Simulation summary

The (010) surface plane of Hg<sub>2</sub>BeTe<sub>3</sub> (Imm2, no. 44) was studied in DFT (r2SCAN), where its E<sub>vac</sub> − E<sub>VBM</sub> equals 5.05 eV. Within DFT (r2SCAN), Pr3GaSe2 (C2/m) (temperature: 300) is found to have a four-phonon (4ph) share of scattering among the phonons responsible for heat transport at 300 K from the Peierls–Boltzmann equation in r2SCAN of 8.8 % and a MFP below which phonons contribute 50% of κ<sub>lat</sub> at 300 K (r²SCAN, BTE) of 49.5 nm. ZnBe<sub>3</sub>Te<sub>4</sub> (P-43m, no. 215) was studied in r2SCAN+rVV10, where its κ<sub>lat</sub> along the a axis at 300 K from the phonon Boltzmann equation in r2SCAN equals 26.14 W/m·K, its b-axis lattice thermal conductivity at 300 K from the Boltzmann transport equation with r2SCAN equals 26.14 W/m·K, its c-axis lattice thermal conductivity at 300 K from the Boltzmann transport equation with r2SCAN equals 26.14 W/m·K, its MFP below which phonons contribute 50% of κ<sub>lat</sub> at 300 K (r²SCAN, BTE) equals 152.3 nm, its Tr(κ<sub>L</sub>)/3 of the isotopically pure material at 300 K (BTE, r2SCAN functional) equals 29.73 W/m·K and its four-phonon (4ph) share of scattering among the phonons responsible for heat transport at 300 K from the Peierls–Boltzmann equation in r2SCAN equals 8.4 %. Within DFT (r2SCAN), B27-TiB is found to have an incompressibility of 216 GPa. Experimentally, Ba2InSbSe5 (Cmc21) has a band gap of 1.92 eV (powder). Within hybrid DFT (HSE06), Ba<sub>2</sub>InSbSe<sub>5</sub> (Cmc2<sub>1</sub>, no. 36) is found to have a theoretical band-gap energy of 1.51 eV. The (110) surface of Fe5Ni (Cmmm) was studied in DFT (r2SCAN), where its surface energy σ equals 2.60 J/m^2. Within DFT (r2SCAN), the (13-1) surface plane of Ni<sub>2</sub>Pd<sub>3</sub> (C2/c, no. 15) is found to have a surface energy σ of 1.72 J/m^2. Within hybrid DFT (HSE06), Ca4ZnSe5 (R3m) is found to have a theoretical direct band gap of 2.51 eV and a theoretical band gap with SOC of 2.38 eV. β-Mn-type Mo<sub>3</sub>Re<sub>2</sub>C was studied in DFT (r2SCAN), where its E<sub>f</sub> equals 0.00 eV atom⁻¹. SrV<sub>2</sub>O<sub>6</sub> (Pnma, no. 62) was studied in DFT (r2SCAN), where its r2SCAN-calculated ε<sub>inf</sub> equals 4.33. Within r2SCAN+U, Mg<sub>5</sub>ZnO<sub>6</sub> (C2/m, no. 12) is found to have an E<sub>f</sub> of -2.81 eV atom⁻¹. Within DFT (r2SCAN), Y<sub>3</sub>GaC (Pm-3m, no. 221) is found to have a modulus of elasticity in shear of 71 GPa and a Young's modulus E of 167 GPa. Within r2SCAN, from the Fermi surface, YThCo<sub>4</sub>B<sub>4</sub> (P4/mmm, no. 123) is found to have an average plasma frequency of 3.60 eV. FeIr (R-3m, no. 166) was studied in DFT (r2SCAN), where its net magnetic moment μ equals 0.00 μB per atom. ScAlCO (P6<sub>3</sub>mc, no. 186) was studied in hybrid DFT (HSE06), where its theoretical band-gap energy equals 2.17 eV. Within DFT (r2SCAN), Ca<sub>3</sub>Ni<sub>2</sub>O<sub>6</sub> (I4/mmm, no. 139) is found to have a net magnetic moment μ of 0.00 μB per atom. Within DFT (r2SCAN), Fe<sub>8</sub>Co<sub>3</sub> (C2/m, no. 12) is found to have a ρ of 8.19 g/cm^3, an energy above the convex hull of competing phases of 1 meV/atom, a cohesive energy E<sub>c</sub> of 4.82 eV atom⁻¹ and a DOS at the Fermi level of 0.31 per eV per atom. Within Meep, on r2SCAN, PtAu (P4/mmm, no. 123) is found to have a photomask dense-line image contrast of 98.6 % and a mask-induced best-focus difference between two pitches of 5.8 nm. Within r2SCAN+rVV10, Sc<sub>5</sub>Tl<sub>2</sub>Bi<sub>2</sub> (Cmce, no. 64) is found to have a plasma energy along the a direction of 0.76 eV, a b-axis plasma frequency of 1.10 eV, a Drude plasma frequency for E ∥ c of 1.19 eV and a highest Drude plasma frequency along any direction of 1.19 eV. Ca<sub>2</sub>YSbO<sub>6</sub> (P2<sub>1</sub>/c, no. 14) was studied in DFT (r2SCAN), where its incompressibility equals 149 GPa. HfTi3N (Pmn21) was studied in DFT (r2SCAN), where its volume per atom equals 15.5 Å³ per atom. Within r2SCANh, Cu<sub>2</sub>InSe<sub>3</sub> (Cc, no. 9) is found to have a volume per atom of 22.9 Å³ per atom. perovskite YGaO<sub>3</sub> was studied in DFT (r2SCAN), where its r2SCAN-calculated ε<sub>inf</sub> equals 4.20. BaY<sub>2</sub>O<sub>4</sub> (Pnma, no. 62) was studied in DFT (r2SCAN), where its volume per atom equals 15.6 Å³ per atom. The (110) surface plane of InGaBi<sub>2</sub> (I-42d, no. 122) was studied in r2SCAN+rVV10, where its work function Φ equals 4.18 eV. Within r2SCAN, for the best-conducting or the mean polarisation, YNiB<sub>4</sub> (I4/mmm, no. 139) (remark: above a zero of ε1 at 0.57 eV that is too damped to count) is found to have an E<sub>pl</sub> of the lowest plasmon mode (best-conducting or average polarization) of 19.44 eV. Measurements on BaCu2GeS4 (P3121) find a band gap of 2.49 eV (UV-vis diffuse reflectance). Within hybrid DFT (HSE06), BaCu<sub>2</sub>GeS<sub>4</sub> (P3<sub>1</sub>21, no. 152) is found to have a theoretical direct band gap of 2.37 eV. SrCu<sub>2</sub>O<sub>3</sub> (Cmmm, no. 65) (temperature: 300) was studied in Boltzmann equation in the hybrid HSE06, where its average phonon linewidth-to-frequency ratio at 300 K from the Boltzmann transport equation with HSE06 equals 2.44 % and its relative coherence contribution to the lattice thermal conductivity at 300 K (BTE, HSE06) equals 4.42 %. Within Boltzmann equation in r2SCAN+rVV10, HfGeO<sub>4</sub> (I4<sub>1</sub>/a, no. 88) is found to have a Wigner coherence term as a fraction of the total lattice thermal conductivity at 300 K (r2SCAN, Boltzmann transport) of 3.00 %, a ratio of maximum to minimum directional lattice thermal conductivity at 300 K from the Boltzmann transport equation with the r2SCAN functional of 1.38, a lattice thermal conductivity along the least conductive direction at 300 K (BTE, r2SCAN) of 10.55 W/m·K, a ⟨Γ/ω⟩ (phonon BTE, r2SCAN, 300 K) of 1.00 % and a r2SCAN BTE lattice thermal conductivity at 300 K, averaged over x, y and z of 13.24 W/m·K. melilite-type Na<sub>2</sub>LiBe<sub>2</sub>F<sub>7</sub> was studied in r2SCAN+rVV10, where its modulus of elasticity in shear equals 18 GPa and its Young's modulus E equals 48 GPa. Within derived from displacements and Berry phases for the dielectric response (r2SCAN), Co2Mn3O8 (Pmn21) is found to have a mean wavenumber of the polar vibrational modes of 387 cm^-1. Within DFT (r2SCAN), LaScSi<sub>3</sub> (Cmcm, no. 63) is found to have a net magnetic moment μ of 0.00 μB per atom.